Computed values

GeBi2Te4 (#166), two-dimensional structure, number of layers: 2
functional: r2SCAN+rVV10
computed energy band gap: 0.8 eV
measured: bulk GeBi2Te4 (R-3m): band gap 0.2 eV

CuAl7 (#47)
functional: DFT (PBEsol)
lattice parameter a: 2.816 angstrom
unit-cell parameter b: 3.891 angstrom
unit cell dimension c: 11.30 angstrom
ρ: 3.386 g/cm³
average nearest-neighbor distance: 2.737 angstrom
shortest interatomic contact: 2.630 angstrom

zinc-blende gallium(III) nitride, neutral gallium vacancy, cell size N_atoms = 32
functional: DFT (PBEsol)
M_tot per cell: 3 μB
largest single-site spin moment (m_max): 0.449 μB

ordered BiSbSe0.5Te2.5 (#8), two-dimensional structure, number of layers: 2
functional: DFT-LDA
remark: doubtful
electron affinity: 4.7 eV

BaMgGe (#129), (1 0 0) face, 11.6 Å thin film
functional: DFT (PBE)
work function φ: 2.9 eV

GeSi5 (#156)
functional: DFT (PBE)
ΔE_f: 0.0 eV/atom

hexagonal zinc sulphide, (10-10) face, 6.6 Å thin film
functional: HSE06@PBE
electron affinity: 3.2 eV
measured: ZnS (cubic, F-43m): electron affinity 3.9 eV (298 K)

W2S3Se (P-3m1), neutral W vacancy (next to 3 S and 3 Se), 36-atom cell, from the pure elements
functional: r2SCAN+D3(BJ)
energy of formation: 5.5 eV

aluminum antimonide (#119), (1 0 0) face, 10.9 Å thin film
functional: DFT (PBEsol)
average nearest-neighbor distance: 2.820 angstrom
slab thickness between the outermost nuclei: 8.791 angstrom
shortest interatomic contact: 2.805 angstrom

ordered AlP0.5Sb0.5 (#160), neutral antisite phosphorus on the aluminum sublattice (next to 1 P and 3 Sb), supercell size: 28 atoms, reference: pure elements
functional: LAK
remark: doubtful: it includes the strain energy of another functional's geometry
energy of formation: 2.1 eV

BiSb5Te9 (#8), two-dimensional structure, 1-layer-thick film
functional: PBE+D3(BJ)
ionisation energy: 5.0 eV

Ta5NbC6 (P2/m), P substituting for C (site 3 of 4), 8.33% P
functional: DFT (PBEsol)
DOS within ~0.4 eV of E_F: 0.300 states/eV per atom

CsPbICl2 (#123)
functional: rSCAN
remark: doubtful: it includes the strain energy of another functional's geometry
mixing energy relative to CsPbCl3 and CsPbI3 in the Pm-3m structure: 15.19 meV atom⁻¹

gallium orthophosphate (#82), (1 0 0) face, 4.9 Å thin film
functional: SCAN
remark: doubtful: it includes the strain energy of another functional's geometry
γ_surf: 1.0 J/m²

low cristobalite (silicon dioxide), (0 0 1) face, 5.3 Å thin film
functional: BKS (force field)
γ_surf: 3.1 J/m²
measured: SiO2 (amorphous): mean surface energy 0.259 J/m² (296 K, surface enthalpy, dried precipitated silica gel, heat of solution calorimetry)

CSi2O6 (#5), neutral silicon vacancy, cell size N_atoms = 36
functional: DFT-LDA
computed maximum bandgap in the neighbourhood of the Fermi energy: 4.915 eV
computed energy gap between occupied and unoccupied states: 0.074 eV

D03-ordered triiron aluminide
functional: PET-OMat-S (machine-learned potential)
volume per atom: 12 Å³/atom

B2 AuZn (Pm-3m), In substituting for Au, 25% In
functional: r2SCAN meta-GGA
lattice parameter a: 3.206 angstrom
average bond length at the dopant site (8 nearest neighbors): 2.811 angstrom
relative change in volume per atom: 5.252 %

ordered TiMo0.5W0.5CN (#6)
functional: MACE-MPA-0 (machine-learned potential)
volume per atom: 10 Å³/atom

L12 Fe3Pt (#221)
functional: DFT (PBE)
DOS within ~0.2 eV of E_F: 1.086 states/eV per atom
average band velocity magnitude at E_F: 2.932 10⁵ m/s
near-E_F spin polarization: -66.01 %
largest single-site spin moment (m_max): 2.788 μB
measured: ordered moment 2.7 μB (for Fe)

Ag6ZnSi (#25), zinc-site lithium, 1 in every 4 substituted
functional: r2SCAN meta-GGA
DOS within ~0.4 eV of E_F: 0.264 states/eV per atom

sinoite (disilicon dinitride oxide)
functional: PBE0@PBE
computed maximum bandgap in the neighbourhood of the Fermi energy: 7.337 eV
computed energy gap between occupied and unoccupied states: 7.337 eV

ordered Mg0.5Zn0.5O (#8), oxygen-site selenium (site 1 of 8), 1 in every 16 substituted
functional: DFT (PBE)
energy of substitution: 4.1 eV

In2SeS (P-3m1), sheet, 1 layer
functional: DFT-LDA
cleavage energy E_cl: 0.2 J/m²

diiridium phosphide, (111) thin film, around 10 Å in thickness
functional: DFT (PBE)
work function φ: 5.0 eV

rock-salt potassium chloride, potassium-site sodium, 1 in every 16 substituted
functional: DFT (PBEsol)
lattice parameter a: 6.189 angstrom
average bond length at the dopant site (6 nearest neighbors): 2.965 angstrom
relative change in volume per atom: -1.612 %

Ge3SSeTe (#156), (11-20) face, 9.9 Å thin film
functional: DFT (PBEsol)
ionisation energy: 4.7 eV

L10 NiFe (P4/mmm), (110) surface, 10.5 Å film
functional: DFT (PBEsol)
work function φ: 4.7 eV

TiNbRu4Al2 (R-3m)
functional: DFT (PBEsol)
ΔE_f: -0.7 eV/atom

ZrSSe, sheet
functional: PW91
ionisation energy: 5.9 eV

β-tin(IV) nitride, (0001) face, 6.9 Å thin film
functional: DFT (PBEsol)
electron affinity: 5.1 eV

B20 NiSi (P213), (001) surface, 4.5 Å film
functional: DFT (PBEsol)
work function φ: 4.8 eV
measured: NiSi (Pnma): work function 4.82 eV